TiW in I4/mmm
functional: r2SCAN+SOC
cell volume per atom: 16.1 A^3/atom

In3GaAs3Sb in Cm
functional: DFT-PBEsol
cell volume per atom: 28.3 A^3/atom

Ti2Se in P63/mmc
functional: DFT-r2SCAN
cell volume per atom: 17.5 A^3/atom
observed: Ti2Se (Pnnm): volume = 16.46 Å³/atom (diffraction)

Zn2Cd2SSe2Te in Amm2
functional: DFT-PBEsol
cell volume per atom: 25.6 A^3/atom

Zn2ZrO4 in Imma
functional: vdW-DF
cell volume per atom: 12.7 A^3/atom

Mg2CdSnTe4 in P2/m
functional: DFT-r2SCAN
cell volume per atom: 28.4 A^3/atom

BaMgAl in I4/mmm, ε_[110] = -2%, uniaxial
functional: DFT-r2SCAN
cell volume per atom: 31.8 A^3/atom

rock-salt InN in Fm-3m
functional: HSE12+SOC
cell volume per atom: 12.4 A^3/atom
observed: InN (P63mc): volume = 15.39 Å³/atom (diffraction)

CaSiTeO6 in P312
functional: PET-MAD-S 1.6 (machine-learned potential)
cell volume per atom: 11.9 A^3/atom

ScTiCuGa in P4mm
functional: DFT-r2SCAN
cell volume per atom: 16.3 A^3/atom

Cu3Sn in Pm-3m
functional: DFT-PBEsol
cell volume per atom: 13.9 A^3/atom
observed: Cu3Sn (Cmcm): volume = 14.29 Å³/atom (293 K, diffraction)

LaScCu2Ga2 in P-3m1, at 3 gigapascals
functional: DFT-r2SCAN
cell volume per atom: 18.7 A^3/atom

YHgNS in R-3m
functional: r2SCAN+D3(BJ)
cell volume per atom: 19.7 A^3/atom

MgLi2SiTe4 in I-42m
functional: MACE-MPA-0 (machine-learned potential)
cell volume per atom: 30.8 A^3/atom

TiRhAs in F-43m, ε_[111] = +1%, uniaxial
functional: SCAN+rVV10
cell volume per atom: 16.5 A^3/atom
observed: unstrained TiRhAs (Pnma): volume = 14.88 Å³/atom (diffraction)

β-MoSi2
functional: DFT-r2SCAN
cell volume per atom: 13.3 A^3/atom
observed: MoSi2 (I4/mmm): volume = 13.42 Å³/atom (diffraction)

half-Heusler TaRuSb, ε_[001] = +1.2%, uniaxial
functional: PET-OMAD-S (machine-learned potential)
cell volume per atom: 19.2 A^3/atom

Ag2HgGeTe4 in I-42m, +0.5% equibiaxial strain in (100)
functional: DFT-PBEsol
cell volume per atom: 31.4 A^3/atom

Mg2Pd3Sb in P-3m1
functional: PET-MAD-S 1.6 (machine-learned potential)
cell volume per atom: 16.6 A^3/atom

ordered Ga0.5Al0.5N in Pmmn, at 8 gigapascals
functional: DFT (LDA)
cell volume per atom: 8.5 A^3/atom

In2GaAlN4 in P3m1
functional: PET-OMAD-S (machine-learned potential)
cell volume per atom: 13.2 A^3/atom

Ti3B4 in Immm
functional: DFT-PBEsol
cell volume per atom: 9.5 A^3/atom

AgIn3As2S2 in P-4m2, at 4.5 gigapascals
functional: rSCAN
cell volume per atom: 24.7 A^3/atom

Lu6Pb3O2 in I4/mmm
functional: DFT-HSE06
cell volume per atom: 23.3 A^3/atom

In3GaSe2S2 in R3m, +3% uniaxial strain along [11-20]
functional: HSE06+D3(BJ)
cell volume per atom: 25.8 A^3/atom

WMo3SSe7 in P3m1, at 6 gigapascals
functional: GFN1-xTB (tight binding)
cell volume per atom: 17.7 A^3/atom

MgZn4SeTe4 in R3m
functional: DFT (LDA)
cell volume per atom: 26.7 A^3/atom

KRbO in P4/nmm
functional: DFT-PBEsol
cell volume per atom: 23.4 A^3/atom

Sr3LaY3O9 in R3
functional: DFT (LDA)
cell volume per atom: 16.0 A^3/atom

Ta5Ru in C2/m
functional: BEEF-vdW
cell volume per atom: 17.5 A^3/atom

Pd3CoAg2 in P4/mmm
functional: DFT-PBEsol
cell volume per atom: 14.6 A^3/atom

TiNb3C2N2 in P4/mmm
functional: r2SCAN-L
cell volume per atom: 10.8 A^3/atom